rhombohedral ordered Ta0.5Nb0.5O (space group R-3m)
functional: r²SCAN
modulus of elasticity in shear: 167 GPa
Young's modulus: 416 GPa

cubic Nb6InSb (space group Pm-3)
functional: r²SCAN
remark: the magnetic order is undecided
magnetic moment: 0.07 μB per atom

monoclinic Y4Ta20Bi4Sb7O4 (space group C2/m)
functional: r2SCAN+rVV10
magnetic moment: 0.00 μB per atom

α-germanium(II) sulfide
functional: r²SCAN
volume: 22.1 Å³/atom
experimental value: volume = 20.48 Å³/atom (diffraction)

rhombohedral ordered Na0.5Li1.5CuSn (space group R3m)
functional: r²SCAN
modulus of elasticity in shear: 32 GPa
Young's modulus: 79 GPa

monoclinic RbMoF4 (space group P21/c)
functional: r²SCAN
modulus of elasticity in shear: 11 GPa
Young's modulus: 31 GPa

tetragonal BeZnSn2As4 (space group I-4)
functional: r²SCAN
modulus of elasticity in shear: 41 GPa
Young's modulus: 101 GPa

hexagonal Ru2ZnB (space group P-6m2), spin-orbit: if heavy
functional: r²SCAN
electron-phonon resistivity at 300 K along the direction of highest conductivity: 12.67 μΩ cm
maximum-to-minimum directional resistivity ratio: 2.41
r2SCAN Ziman electron-phonon resistivity at 77 K, SOC-corrected where applicable: 1.81 μΩ cm
r2SCAN phonon-limited temperature coefficient of resistivity α at 300 K with any correction for spin-orbit coupling: 0.394 % per K
electron transport relaxation time τtr at 300 K (Drude model, r2SCAN, incl. any SOC correction): 10.0 fs
plasma energy ħω_p calculated with r2SCAN, including any SOC shift: 5.57 eV

orthorhombic BiCuTe2 (space group Pnma)
functional: HSE06+D3
calculated minimum direct energy gap: 1.18 eV
mass density: 7.75 g/cm3
ΔE vs. competing phases: 59 meV per atom

Ti7Cd3C4 (space group R-3m)
functional: r²SCAN
modulus of elasticity in shear: 72 GPa
Young's modulus: 183 GPa

orthorhombic ZrSn2O6 (space group Pmn21)
functional: r²SCAN
enthalpy of formation: -2.47 eV per atom

cubic PaB12 (space group Fm-3m)
functional: r²SCAN
volume: 8.1 Å³/atom

InPo (space group Pm-3m)
functional: r2SCAN+rVV10
volume: 30.4 Å³/atom

tetragonal K6Ca4Mn10Sn3Sb7 (space group P4mm)
functional: r²SCAN
volume: 27.6 Å³/atom

Co2Ni3As2 (space group Ibam)
functional: r²SCAN
maximum local magnetic moment: 1.07 Bohr magnetons
magnetisation μ0M: 0.00 T
Fermi-level spin polarization magnitude: 0.00 %
energy of the lowest non-ferromagnetic order relative to the ferromagnetic state: -22 meV per magnetic atom

BeSnTe2 (space group I-42d)
functional: HSE06+D3
volume: 27.3 Å³/atom

tetragonal Mg2ZnV2O8 (space group I-4)
functional: HSE06
calculated minimum direct energy gap: 4.89 eV
mass density: 3.84 g/cm3
ΔE vs. competing phases: 23 meV per atom

monoclinic TlAsS2 (space group Cc)
functional: r²SCAN
mass density: 5.36 g/cm3
ΔE vs. competing phases: 36 meV per atom
atomization energy per atom: 3.01 eV per atom
experimental value: TlAsS2 (phase not stated): density = 5.53 g/cm³

triclinic PbSe4 (space group P1)
functional: r2SCAN+rVV10
B0: 20 GPa

hexagonal TaBeB (space group P-6m2)
functional: r²SCAN
enthalpy of formation: -0.73 eV per atom

cubic cesium cadmium tribromide, (211) surface
functional: r2SCAN+rVV10
surface energy per unit area: 0.28 J m⁻²

monoclinic Au2SbAsTe2 (space group P21)
functional: r2SCAN+rVV10
largest principal value of the r2SCAN BTE lattice thermal conductivity tensor at 300 K: 4.51 W/(m K)

monoclinic BaHgS2 (space group C2/m)
functional: PBEsol
B0: 20 GPa

orthorhombic Cu4ZnFeGe2S8 (space group Amm2)
functional: r²SCAN
B0: 83 GPa

Sc7B8O3 (space group P-3m1), (0001) surface
functional: r²SCAN
surface energy per unit area: 1.38 J m⁻²

cubic ZrSi (zirconium monosilicide) (space group F-43m)
functional: r2SCAN+rVV10
volume: 28.1 Å³/atom
experimental value: ZrSi (Cmcm): volume = 17.49 Å³/atom (diffraction)

orthorhombic BaCu2SnSe4 (barium copper tin selenide) (space group Ama2)
functional: perturbation theory (r2SCAN)
ε∞ used in AMSET: 8.7

tetragonal MnCoRhSi (space group P4/nmm)
functional: r²SCAN
maximum local magnetic moment: 3.44 Bohr magnetons
magnetisation μ0M: 1.21 T
Fermi-level spin polarization magnitude: 98 %
energy of the lowest non-ferromagnetic order relative to the ferromagnetic state: 83 meV per magnetic atom

rhombohedral ordered GeTe0.75Se0.25 (space group R-3m)
functional: r2SCAN+rVV10
aa component of the lattice thermal conductivity tensor at 300 K (BTE with r2SCAN force constants): 4.58 W/(m K)
b-axis lattice thermal conductivity at 300 K from the Boltzmann transport equation with r2SCAN: 4.58 W/(m K)
r2SCAN BTE lattice thermal conductivity along c at 300 K: 0.67 W/(m K)
phonon mean free path at 50% cumulative lattice thermal conductivity at 300 K (BTE, r2SCAN): 40.7 nm
isotope-pure κph at T = 300 K, averaged over directions (BTE, r2SCAN): 3.32 W/(m K)
four-phonon contribution to the total scattering rate of heat-carrying phonons at 300 K (BTE, r2SCAN): 7.0 %

monoclinic Y5N3F4 (space group C2/m)
functional: r2SCAN+D4
remark: the magnetic order is undecided
maximum local magnetic moment: 0.22 Bohr magnetons
magnetisation μ0M: 0.00 T
Fermi-level spin polarization magnitude: 0.00 %
energy of the lowest non-ferromagnetic order relative to the ferromagnetic state: -2 meV per magnetic atom

rhombohedral Cs3B7O12 (space group R3m)
functional: PBEsol
volume: 13.8 Å³/atom

orthorhombic Sn2P2S6 (tin hexathiohypodiphosphate) (space group Cmc21)
functional: HSEsol
magnetic moment: 0.00 μB per atom